First-principles data

tetragonal MoNbO6Rb (space group P4_1); r²SCAN, Reuss's bound at 300 K; r2SCAN Reuss-averaged bulk modulus at 300 K 70.8 GPa
monoclinic Ac2HfMgO6 (space group P2_1/c); PBEsol (remark: without LO-TO splitting); ω_max(Γ) 766 1/cm
tetragonal CrHf2LiN4 (space group I-4m2); r2SCAN; theoretical direct band gap 0.77 eV
Ti2BN (space group Cmcm); r2SCAN; volume per atom 10.1 Å³/atom
monoclinic Cd2O7P2 (space group C2/m); r2SCAN; electronic part of the relative permittivity (εel) 3.01; lowest zone-centre optical mode frequency 71 1/cm; maximum zone-center phonon frequency with LO-TO splitting 1207 1/cm
hexagonal AsBaPt (space group P-6m2); r²SCAN+rVV10; density 8.79 g/cm3; E_compound − E_competing phases 23 meV/atom; E_coh per atom 4.93 eV atom⁻¹; total density of states (TDOS) at EF 0.55 per eV per atom
hexagonal C2O2RbZr3 (space group P6_3/mmc); PBEsol; volume per atom 13.9 Å³/atom
LiBrO3·H2O (space group P1); vdW-DF3-opt2; E_f -0.83 eV atom⁻¹
cubic LiRh2Sn (space group Fm-3m); PBE; density 9.25 g/cm3; E_compound − E_competing phases -172 meV/atom; E_coh per atom 4.61 eV atom⁻¹; total density of states (TDOS) at EF 0.33 per eV per atom
RaCO3 (space group P63mc); r2SCAN; density 5.79 g/cm3; E_compound − E_competing phases 13 meV/atom; E_coh per atom 5.89 eV atom⁻¹
cubic AsFeNb (space group F-43m), temperature: 300; Boltzmann equation in PET-OMat, on a structure that the potential relaxed and DFT didn't; average lattice thermal conductivity at 300 K from the Boltzmann transport equation with a machine-learned potential 35.48 W/(m K); lattice thermal conductivity along the most conductive direction at 300 K from the Boltzmann transport equation with a machine-learned potential 35.48 W/(m K); Boltzmann-transport lattice thermal conductivity κl along the poorest-conducting direction at 300 K from a machine-learned force field 35.48 W/(m K); κL anisotropy (max/min) at 300 K from the phonon BTE with an ML potential 1.00; direction-averaged LTC in the isotopically pure limit at 300 K (MLP-based phonon BTE) 35.61 W/(m K); phonon ⟨Γ/ω⟩ at 300 K (MLIP, BTE) 0.4 %
W2Ir3Zn (space group P-6m2); r2SCAN; density 19.11 g/cm3; E_compound − E_competing phases 100 meV/atom; E_coh per atom 6.69 eV atom⁻¹; total density of states (TDOS) at EF 0.45 per eV per atom
stannite-type CuGaS4Zn2; HSE06; theoretical direct band gap 2.63 eV
NaMoO3F (space group Pc); HSE06; volume per atom 13.4 Å³/atom
cubic HfZr3 (space group Pm-3m); r2SCAN; volume per atom 23.1 Å³/atom
tetragonal As2Zn (space group I4_122); r2SCAN; volume per atom 21.5 Å³/atom [expt.: As2Zn (P21/c): volume 23.29 Å³/atom (diffraction)]
cubic AlIr2Zn (space group Fm-3m); phonons alone in r²SCAN, at 300 K; electronic mean free path ℓ at T = 300 K calculated with r²SCAN 40.8 nm
orthorhombic O4SSn (space group Pnma); HSE06; theoretical direct band gap 5.60 eV; theoretical SOC-corrected band gap 5.56 eV; density 3.63 g/cm3; E_compound − E_competing phases 10 meV/atom [expt.: density 4.15 g/cm³ (orthorhombic, 298 K)]
perovskite BiInO3 (space group Pna2_1); r2SCAN; density 8.72 g/cm3; E_compound − E_competing phases 29 meV/atom; E_coh per atom 4.18 eV atom⁻¹
tetragonal BiCaLiTe (space group P4/nmm); r²SCAN+rVV10; volume per atom 27.4 Å³/atom
rhombohedral CoLa2NiO6 (space group R-3); r²SCAN+U; volume per atom 11.4 Å³/atom
tetragonal Au2BaSn2 (space group P4/nmm); r2SCAN; E_f -0.64 eV atom⁻¹
tetragonal AuF4Na (space group I4/mcm); HSE06, on the structure from r²SCAN, of the electrons alone, at long wavelengths; HSE06 birefringence 0.043; n_HSE06 1.542
tetragonal Cd2Ge2Sr (space group I4/mmm); linear response in PBEsol; electron-phonon coupling constant λ 0.93
rhombohedral GaGe2P (space group R3m); HSE06; static εr 13.1
orthorhombic Br2GaH2P (space group Imm2); r2SCAN; magnetic moment 0.00 μB/atom
orthorhombic FO2V (space group Ima2); r²SCAN+rVV10; volume per atom 11.9 Å³/atom
KCuSe (space group P63/mmc); r2SCAN; density 4.18 g/cm3; E_compound − E_competing phases 13 meV/atom; E_coh per atom 3.23 eV atom⁻¹
TiNb2 (space group P-3m1); anisotropic Eliashberg theory in PBEsol; anisotropic Eliashberg Tc 14.8 K [expt.: TiNb2 (Im-3m): superconducting temperature 9.3 K]
tetragonal CuNaPb4Te5 (space group I-4); r2SCAN; magnetic moment 0.00 μB/atom
BrF3 (space group P212121); r²SCAN+rVV10; volume per atom 16.1 Å³/atom [expt.: BrF3 (Cmc21): volume 16.07 Å³/atom (diffraction)]
LiSiON (space group P3m1); r2SCAN; magnetic moment 0.00 μB/atom